Calculated properties

tetragonal AlGe2TaO6 (P4/mmm) by MACE-MPA-0 (machine-learned potential) => formation energy -2.1 eV/atom
YAl2N3 (Immm) by rev-vdW-DF2 => formation energy -1.4 eV/atom
MnCoPtNi (Pmmm) by GGA-PBE (remark: doubtful: it includes the strain energy of another functional's geometry) => formation energy -0.1 eV/atom
rhombohedral Hf4WSi5 (R-3m) by GGA-PBEsol => formation energy -0.4 eV/atom
hexagonal Li8SnO6 (octalithium stannate) (P63cm) by GGA-PBE (remark: doubtful: it includes the strain energy of another functional's geometry) => formation energy -1.8 eV/atom
NaReO4 (I41/a) by GGA-PBEsol => formation energy -1.9 eV/atom; vs expt.: formation enthalpy -1057 kJ/mol (evaluated thermochemical data)
trigonal Hg2ZnTe3 (P3m1) by AM05 => formation energy -0.2 eV/atom
HgSnBi2 (R3m) by GGA-PBE => formation energy 0.1 eV/atom